DFT results

When TiSi2O6 (C2) is calculated with SevenNet-l3i5 (machine-learned potential), the energy of formation is -2.86 eV per atom.
When vanadium dioxide (VO2) (Fm-3m) is calculated with SCAN, the density of states within about 0.4 eV of the Fermi level is 0.631 states/eV per atom, the spin polarisation near the Fermi level is 99.21 % and the largest spin moment on one atom is 1.169 μB.
When Co (Fm-3m) is calculated with MACE-MPA-0 (machine-learned potential), the shear modulus (Hill average) is 105.5 GPa, the Young's modulus (Hill average) is 270.5 GPa, the elastic constant C11 is 292.8 GPa, the elastic constant C12 is 163.0 GPa and the elastic constant C44 is 146.2 GPa. When it is measured, the Young's modulus is 199.7 GPa (β (fcc), 298 K), the C11 is 225 GPa (298 K), the C12 is 160 GPa (298 K) and the C44 is 92 GPa (298 K). When Co (P63/mmc) is measured, the shear modulus is 75 GPa.
When ordered W0.5Mo0.5SeTe (P-6m2) is calculated with DFT-PBEsol, the hole mass (harmonic mean over directions) is 0.583 m_e.